DFT results

ScNiAs (space group F-43m), on the lattice of ScPdAs by SCAN => net moment 0.00 μB/atom
cubic NiMoTi₂ (space group Fm-3m), at the lattice parameters of Ti₂MoAl by v2-sregTM => net moment 0.00 μB/atom
hexagonal NdCsS₂ (space group P6₃/mmc), -3% (0001) biaxial strain by r²SCAN => net moment 0.75 μB/atom
MgScCo3Ni (space group R3m) by vdW-DF2 => net moment 0.58 μB/atom
α-VSr₂O₄ (space group I4/mmm) by GGA-PBEsol => net moment 0.12 μB/atom
cubic CoFeTiSi (space group F-43m), +1.5% (001) biaxial strain by LDA (remark: doubtful: the smearing may have much effect on the result) => net moment 0.22 μB/atom; vs measured: unstrained CoFeTiSi (F-43m): saturation moment per atom 0.3108 μB (magnetometry)
monoclinic InCoO₄ (space group P2₁/c) by HSE => net moment 0.33 μB/atom
tetragonal PtGdMgGe₂ (space group I-4m2) by r²SCAN+SOC => net moment 1.40 μB/atom
trigonal VTe₂ (space group P-3m1) by HSE => net moment 0.52 μB/atom
TiPt2Se4Te2 (space group P-3m1), +2% uniaxial strain along [11-20] by LDA => net moment 0.02 μB/atom
tetragonal Ni₅Co (space group P4/mmm), +1.6% strain applied along the [110] axis by LDA => net moment 0.78 μB/atom
tetragonal SnRh₂Cr (space group I4/mmm), +2% uniaxial deformation along [110], cell otherwise fixed by TM => net moment 0.00 μB/atom
rhombohedral ReLi₂Br₆ (space group R-3) by BEEF-vdW (remark: not the ground state) => net moment 0.33 μB/atom
tetragonal CuNi₅ (space group P4/mmm) by r²SCAN => net moment 0.59 μB/atom
tetragonal GaPt₂Mn (space group P4/mmm) by GGA-PBEsol (remark: not the ground state) => net moment 1.03 μB/atom
trigonal Au₂Co₂Mo (space group P-3m1) by OFR2 => net moment 0.53 μB/atom
tetragonal NiMn₂Cr (space group P4/mmm), +1.5% strain applied along the [100] axis by optB88-vdW (remark: doubtful) => net moment 1.18 μB/atom
cubic Co₄MnGd (space group F-43m) by r²SCAN (remark: not the ground state) => net moment 2.89 μB/atom
orthorhombic NiMg₂O₃ (space group Immm), -1.5% uniaxial deformation along [100], cell otherwise fixed by r²SCAN+rVV10 => net moment 0.00 μB/atom
CuAl2-type FeGe₂, -0.8% strain applied along the [001] axis by GGA-PBEsol => net moment 0.36 μB/atom
tetragonal CrLiBr₄ (space group I-4) by AM05 => net moment 0.00 μB/atom
hexagonal PbFe₃Si₂ (space group P-6m2) by GGA-PBEsol => net moment 0.69 μB/atom
tetragonal HgPt₂Fe (space group P4/mmm), at the lattice parameters of FePt₂Zn by WC => net moment 0.88 μB/atom
hexagonal In₃Co₂Nb₃ (space group P-62m) by LDA => net moment 0.05 μB/atom
orthorhombic V₂Hf₂CN₃ (space group Pmm2) by r²SCAN => net moment 0.44 μB/atom
monoclinic NiPdAg₃ (space group P2/m), under an applied pressure of 4 GPa by LDA => net moment 0.00 μB/atom
monoclinic RuSrO₄F (space group C2/m) by LDA => net moment 0.14 μB/atom
tetragonal Ni₂PdTaGe₂ (space group P4mm) by GGA-PBEsol => net moment 0.04 μB/atom
trigonal VInCaF₆ (space group P312), -2.25% uniaxial deformation along [0001], cell otherwise fixed by GGA-PBEsol => net moment 0.22 μB/atom
trigonal Ti₂WS₅Te (space group P3m1) by rVV10 => net moment 0.01 μB/atom
orthorhombic PtNiCo₂La₂As₄ (space group C222) by GGA-PBEsol => net moment 0.22 μB/atom
tetragonal Co₂AgBO₄ (space group I-42m) by HSE (remark: not the ground state) => net moment 0.75 μB/atom